{"compound": "BiAsTe3", "space_group": "No. 160", "method": "r2SCAN+rVV10", "volume [A^3/atom]": 31.6}
{"compound": "Ca3In2Cl8", "space_group": "No. 12", "method": "r2SCAN+rVV10", "volume [A^3/atom]": 31.4}
{"compound": "ordered Mg0.5Hg0.25Cd0.25Se", "space_group": "No. 121", "method": "r2SCAN+rVV10", "volume [A^3/atom]": 27.3}
{"compound": "Cu7PdP8N16", "space_group": "No. 82", "method": "B3LYP", "volume [A^3/atom]": 10.1}
{"compound": "Li7W5O16", "space_group": "No. 1", "method": "r2SCAN+U+rVV10", "volume [A^3/atom]": 10.3}
{"compound": "La3CuSiS7", "space_group": "No. 173", "method": "DFT (r2SCAN)", "volume [A^3/atom]": 22.6}
{"compound": "Sc3Se", "space_group": "Cmcm", "method": "r2SCAN+rVV10", "volume [A^3/atom]": 21.1}
{"compound": "TaO", "space_group": "No. 221", "method": "DFT (PBEsol)", "volume [A^3/atom]": 12.3, "experiment": "TaO (Fm-3m): volume 10.81 Å³/atom (diffraction)"}
{"compound": "BiCuS", "space_group": "P1", "method": "DFT (r2SCAN)", "volume [A^3/atom]": 23.9}
{"compound": "Zn2Ta2O7", "space_group": "No. 12", "method": "hybrid DFT (HSE06)", "volume [A^3/atom]": 13.6}
{"compound": "Mg4SiS6", "space_group": "No. 9", "method": "hybrid DFT (HSE06)", "volume [A^3/atom]": 21.6}
{"compound": "Hg4CdSe4S", "space_group": "Imm2", "method": "DFT (r2SCAN)", "volume [A^3/atom]": 28.6}
{"compound": "CoNi7Si8", "space_group": "No. 6", "method": "DFT (r2SCAN)", "volume [A^3/atom]": 11.8}
{"compound": "Sm3WO6(BO3)", "space_group": "P63", "method": "DFT (r2SCAN)", "volume [A^3/atom]": 12.5}
{"compound": "CaGa2I6", "space_group": "No. 148", "method": "r2SCAN+rVV10", "volume [A^3/atom]": 40.3}
{"compound": "ThCo2Al5", "space_group": "No. 71", "method": "DFT (r2SCAN)", "volume [A^3/atom]": 16.3}